Task: estimate the GGA-PBE result for rhombohedral KS2Ti(11-20) surface (#166) (3.7 Å thick).
Answer: electron affinity 3.03 eV

Task: estimate the HSE06@PBE result for rhombohedral AlH3(11-20) surface (#167) (6.7 Å thick).
Answer: E_vac − E_VBM 7.20 eV

Q: What does rev-vdW-DF2 give for Sb on the Si site in tetragonal CGe2Si (#115) (1 of 8 replaced)?
A: The average DOS within approximately ±0.4 eV of the Fermi level is 0.129 states/eV per atom.

Q: What does PW91 give for a freestanding sheet of rhombohedral Bi2GeTe4 (#160) (1 monolayer) (remark: doubtful)?
A: The electron affinity is 4.98 eV.

Q: What does GGA-PBEsol give for As on the S site (next to 2 Hg and 2 Mn) in tetragonal Hg2MnS3 (#119) (1 of 12 replaced)?
A: The lattice parameter a is 4.065 Å, the c-axis lattice parameter is 16.88 Å, the average distance from the impurity site to the 4 nearest atoms is 2.477 Å and the relative change in mean atomic volume is -0.115 %.

Task: estimate the PBE+D3(BJ) result for a freestanding sheet of orthorhombic OSn (#31) (1 monolayer).
Answer: nearest-neighbor distance averaged over all atoms 2.149 Å, out-of-plane distance between the outermost atoms 2.682 Å, lattice parameter a 3.381 Å and lattice constant b 3.881 Å

Q: What does GGA-PBE give for Al on the Si site in rhombohedral Mg2O6SiSn (#146) (1 of 4 replaced)?
A: The net magnetic moment of the simulation cell (spin only) is 0.927 μ_B and the maximum spin magnetic moment on a single atom is 0.052 μ_B.

Experimentally, undoped N4Si3 (amorphous) has a band gap of 5.0 eV (stoichiometric).
Task: estimate the LDA result for a neutral interstitial O atom in β-N4Si3 (28-atom supercell).
Answer: theoretical widest band gap in the vicinity of the Fermi level 3.606 eV and theoretical gap between the highest occupied and lowest unoccupied levels 3.606 eV

When WO3 (P4/ncc) is measured, the volume is 13.74 Å³/atom (diffraction).
Task: estimate the GGA-PBEsol result for tetragonal WO3 (P4/ncc).
Answer: volume 13.5 Å^3/atom

Task: estimate the GGA-PBE result for half-Heusler NiSiTi(110) surface (7.9 Å thick) (remark: doubtful: the gap is so narrow that the bands may be crossed or inverted).
Answer: theoretical direct band gap 0.178 eV

Task: estimate the GGA-PBEsol result for Ti on the Ga site in monoclinic AlGaO3 (#12) (25% Ti-doped).
Answer: net magnetic moment of the simulation cell (spin only) 0.969 μ_B and maximum spin magnetic moment on a single atom 0.815 μ_B

As measured, Te (P3121) has an ionisation energy of 4.9 eV (sum of gap and electron affinity).
Task: estimate the GGA-PBE result for trigonal Te(0001) surface (#152) (11.9 Å thick).
Answer: E_vac − E_VBM 5.35 eV